DFT results

formula, space group, system, method, remark, cell volume per atom [Å3/atom], measured
Hf3MnO, Pm-3m, -, HSE06, -, 17.1, -
GeSi3, I-42d, under uniaxial strain of +1.5% in the [100] direction, MACE-MPA-0 (machine-learned potential), -, 21.2, -
IrAgCu3, Cm, ε_biax = +1.2% in the (001) plane, PET-OMAD-S (machine-learned potential), -, 13.3, -
ZrInSi2, P4/mmm, -, r²SCAN-L, -, 18.5, -
BaSrCrTaO6, F-43m, external pressure of 2 GPa, PBEsol, not the ground state, 12.3, -
MgZnO2, P3m1, ε_biax = +2% in the (0001) plane, LDA, -, 11.5, -
Pd3Au3Cu3In2Sn, P-1, -, PET-MAD-S 1.6 (machine-learned potential), -, 16.1, -
Ge2SSe, I41/amd, external pressure of 2 GPa, vdW-DF2, -, 23.4, -
half-Heusler TiCoAs, -, external pressure of 12 GPa, SCAN, -, 13.4, -
AlB2-type ScZn2, -, -, HSEsol, -, 17.0, -
InGa2N2As, P3m1, ε_biax = +2.4% in the (10-10) plane, HISS, -, 16.3, -
TiZn2Si, P4/mmm, ε_biax = -1% in the (001) plane, MACE-MPA-0 (machine-learned potential), -, 14.2, -
MgZnSe2, I-42d, -, r2SCAN, -, 24.4, -
eta-AuSn4, Ccce, under uniaxial strain of -0.8% in the [001] direction, r²SCAN+SOC, -, 25.3, unstrained AuSn4 (Aea2): volume = 24.84 Å³/atom (diffraction)
chalcopyrite AgGaS2, I-42d, +1.5% biaxial strain in the (110) plane, PET-OMat-S (machine-learned potential), -, 22.5, unstrained AgGaS2 (I-42d): volume = 21.30 Å³/atom (diffraction)
MgYAlPb2, P3m1, -, HSE06, -, 27.2, -
Cu2ZnSnS4, I-4, +2% uniaxial strain along [001], r²SCAN+SOC, -, 19.9, "unstrained Cu2ZnSnS4 (I-4): volume = 20.02 Å³/atom (293 K, diffraction)"
ZnGa2STe2Se, P1, -0.8% biaxial strain in the (100) plane, rev-vdW-DF2, -, 26.9, -
SeO3, P6322, -, PBEsol, -, 9.2, SeO3 (P-421c): volume = 15.32 Å³/atom (diffraction)
Hf3TiRh4As4, P-43m, -, SOGGA11, -, 18.3, -
WPt2Cu, P4/mmm, ε_biax = -1.5% in the (100) plane, EAM (force field), -, 14.5, -
TiSi2C3, Pmm2, -, r2SCAN, -, 11.3, -
Hf2Ru, P-3m1, -, r²SCAN+rVV10, -, 18.0, -
InB3AsBi3, Amm2, -, HSE06, -, 22.4, -